DFT results

## Ag2H6SeSO10 in P1
r²SCAN results
compression modulus: 32 GPa

## Cs2Pb2Br3I3 in Pmmm, 1 GPa
GGA-PBEsol results
volume: 42.6 A^3/atom

## CdP2 in I4122, +1.5% shear strain between [110] and [001]
GGA-PBEsol results
computed energy gap: 0.67 eV
observed: unstrained CdP2 (phase not stated): band gap = 1.93 eV (approximate)

## Hf5NbC3N3 in P3m1
MACE-MPA-0 (machine-learned potential) results
Hill-averaged shear modulus GH: 168.1 GPa
Hill Young's modulus EH: 417.4 GPa
second-order elastic constant C11: 496.2 GPa
second-order elastic constant C12: 166.9 GPa
second-order elastic constant C13: 155.2 GPa
second-order elastic constant C33: 473.1 GPa

## Fe3Co4Pt in Cmmm
r²SCAN results
remark: doubtful: it includes the strain energy of another functional's geometry
formation energy: -0.16 eV/atom

## lanthanum tantalate (LaTaO4) in P2/c, under uniaxial strain of +1% in the [001] direction, other dimensions fixed
PBE0 results
computed minimum direct energy gap: 6.565 eV

## W3Mo in R-3m, +2% biaxial strain in the (0001) plane
GGA-PBE results
volume: 16.5 A^3/atom

## CuAu-ordered InGaSb2 in P-4m2
DFT-LDA results
remark: doubtful: the run may have ended in a false, metastable or unconverged electronic or spin state
Hill-averaged shear modulus GH: 24.05 GPa
Hill Young's modulus EH: 62.27 GPa
second-order elastic constant C11: 82.71 GPa
second-order elastic constant C12: 29.96 GPa
isotropic Poisson ratio (VRH): 0.295
Vickers hardness (empirical model): 3.631 GPa

## MoReS4, sheet
GGA-PBE results
unit-cell parameter a: 3.144 Å
unit-cell parameter b: 5.564 Å
average nearest-neighbor distance ⟨dNN⟩: 2.397 Å
vertical distance between the top and bottom atoms: 3.266 Å

## HfSi2CGe2 in P3m1
GGA-PBE results
formation energy: 0.18 eV/atom

## B2 AuZn in Pm-3m, at 10 GPa
GGA-PBEsol results
volume: 14.4 A^3/atom
observed: AuZn (Pm-3m) at ambient pressure: volume = 15.58 Å³/atom (diffraction)

## Co2Pd in P-3m1, ε_biax = -3% in the (0001) plane
r²SCAN results
remark: without LO-TO splitting
ω_max(Γ): 289 1/cm

## GeBi2Sb2Te7 in P3m1, ε_biax = +2% in the (0001) plane
HSE06@PBE results
remark: doubtful: the step to a band edge, which was taken from another method's bands, may not hold here
computed minimum direct energy gap: 0.342 eV

## ordered W0.5Mo0.5O3 in Imma, [010]–[001] shear strain: +1.8%
GGA-PBEsol results
ΔE vs. the undeformed cell: 0.764 meV atom⁻¹
shear stress τ: 0.963 GPa

## cobalt(II) chloride (CoCl2) in C2/m
rev-vdW-DF2 results
remark: not the ground state
largest atomic spin magnetic moment: 2.367 Bohr magnetons
observed: CoCl2 (R-3m): ordered moment = 3.15 μB (for Co, 4.2 K)

## FeCo2CSn in P4/mmm, ε_biax = +1.5% in the (001) plane
PET-OMat-S (machine-learned potential) results
ΔE vs. the undeformed cell: 5.923 meV atom⁻¹
average of the two in-plane principal stresses (tension taken as positive): 5.446 GPa